compound & symmetry & case & measured & theory & result \\
\hline
Mg5AsN2I & P4/mmm & - & - & DFT (PBE) & volume 18.1 Å³ per atom \\
silver bismuth copper iodide AgBiCu2I6 & C2 & - & AgBiCu2I6 (rhombohedral, R-3m): band gap 2.2 eV (film, absorption spectrum) & HSE06 hybrid DFT & calculated least direct gap 2.33 eV \\
samarium molybdenum carbide Sm2Mo2C3 & C2/m & - & - & r2SCAN meta-GGA & density 8.01 g/cm³; energy above competing phases 12 meV/atom; states at Fermi level 0.45 per eV per atom \\
rubidium platinum antimonide Rb4Pt3Sb2 & P-3m1 & - & - & r²SCAN+rVV10 & volume 30.9 Å³ per atom \\
K3NCl6 & C2/m & start: HSE06 & - & G0W0@HSE06 & least direct gap by G0W0 from HSE06 5.87 eV; excess of the least direct gap over the band gap by G0W0 from HSE06 0.00 eV \\
CaAlBO4 & I-4 & - & - & r2SCAN meta-GGA & formation energy -3.10 eV per atom \\
NaYFe2O4 & C2/m & - & - & r²SCAN+U & calculated least direct gap 1.59 eV \\
HfAu & P4/nmm & - & - & DFT (PBE) & formation energy -0.55 eV per atom \\